Simulation summary

When rhombohedral Sn4SSeTe2 (R3m, #160) (+2.4% biaxial strain in the (11-20) plane) is calculated with optB88-vdW, the half-trace of the in-plane stress tensor (compression negative) is 1.205 GPa. When trigonal SrWF6 (P312, #149) is calculated with r²SCAN+SOC, the formation energy per atom is -3.09 eV atom⁻¹. We ran DFT-HSE06 on rhombohedral LaInSe2 (R3m, #160) and found that its computed minimum vertical band gap is 2.313 eV. When tetragonal Nb2MoRu (P4/mmm, #123) is calculated with DFT-HSE06, the density of states within about 0.2 eV of the Fermi energy is 0.262 states/eV per atom and the avg. Fermi velocity vF is 8.306 10⁵ m/s. In the lab, unstrained LaGaO3 (Pnma) shows a band gap of 4.4 eV. We ran DD-PBE0 on orthorhombic perovskite LaGaO3 (+1.2% shear strain between [100] and [010]) and found that its computed minimum vertical band gap is 5.996 eV. When rhombohedral KLaSSe (R3m, #160) is calculated with PET-OMat-S (machine-learned potential), the formation energy per atom is -1.87 eV atom⁻¹. We ran DFT-PBEsol on hexagonal Ba2Ir (P63mc, #186) and found that its C33 is 8.82 GPa, its C44 is 3.54 GPa, its orientationally averaged unscreened plasma frequency is 2.676 eV, its basal-plane Drude plasma energy ħω_p is 2.536 eV, its ħω_p,c is 2.936 eV and its directionally averaged resistivity–mean free path product is 28.02 10⁻¹⁶ Ω m². We ran DFT-r2SCAN on monoclinic Cs4AuCuAs2 (C2/m, #12) (at 8 GPa) and found that its computed minimum vertical band gap is 0.964 eV. When rhombohedral Mg2HgZn2Te5 (R3m, #160) is calculated with r²SCAN+D4, the computed minimum vertical band gap is 1.078 eV. When Ta3Rh (Pm-3n) is calculated with DFT (LDA), the density of states within about 0.2 eV of the Fermi energy is 0.520 states/eV per atom. We ran MACE-MPA-0 (machine-learned potential) on tetragonal Cs4OBrI (I4mm, #107) (remark: without LO-TO splitting) and found that its highest-frequency Γ mode without LO–TO splitting is 196 cm⁻¹. In experiments on HgS (F-43m), the volume is 25.05 Å³/atom (diffraction). When beta-HgS (F-43m) is calculated with DFT-r2SCAN, the V/N is 26.2 Å^3/atom. When trigonal Ba3P2O2Se6 (P-3m1, #164) is calculated with r²SCAN+rVV10, the formation energy per atom is -1.71 eV atom⁻¹. We ran DFT-r2SCAN on In2SnTe (I-42d) and found that its mass per unit volume is 5.401 g/cm^3, its mean nearest-neighbour distance is 2.838 angstrom, its lattice constant a is 6.609 angstrom, its lattice parameter c is 13.40 angstrom and its mean bond length between the Te site and its 4 nearest neighbours is 2.956 angstrom. When trigonal In2AlNAs2 (P3m1, #156) is calculated with DFT (LDA) (remark: without LO-TO splitting), the highest-frequency Γ mode without LO–TO splitting is 678 cm⁻¹. We ran DFT-PBEsol on tetragonal Sc3Pd2Ag (P4/mmm, #123) and found that its formation energy per atom is -0.70 eV atom⁻¹. When tetragonal MnMg3Se4 (P-42m, #111) is calculated with r²SCAN+rVV10, the largest single-site spin moment (m_max) is 4.460 μ_B. When rhombohedral ScNiF6 (R-3, #148) (at 3 GPa) is calculated with DFT-r2SCAN, the V/N is 11.7 Å^3/atom. When rhombohedral Ge2LaNbO6 (R3, #146) is calculated with rVV10, the hole effective mass (harmonic mean over directions) is 1.599 m0. We ran DFT-r2SCAN on cubic ZrNiCuAl (F-43m, #216) and found that its lattice constant a is 6.139 angstrom, its mass per unit volume is 6.902 g/cm^3, its mean nearest-neighbour distance is 2.658 angstrom and its shortest distance between nickel and a neighbouring atom is 2.658 angstrom. When cubic SrLa2Se4 (Fd-3m, #227) is calculated with DFT-r2SCAN, the V/N is 36.2 Å^3/atom. We ran DFT-r2SCAN on ScAlIn (F-43m) and found that its ρ(300 K) is 30.7 uOhm cm. When tetragonal NbCu4 (I4/m, #87) is calculated with DFT-PBEsol, the density of states within about 0.2 eV of the Fermi energy is 0.655 states/eV per atom, the C11 is 235.5 GPa, the C12 is 161.3 GPa, the C13 is 142.2 GPa, the C33 is 243.3 GPa and the C44 is 48.33 GPa. We ran DFT-HSE06 on monoclinic SrPd2Sn (C2/m, #12) and found that its computed band gap is 0.00 eV.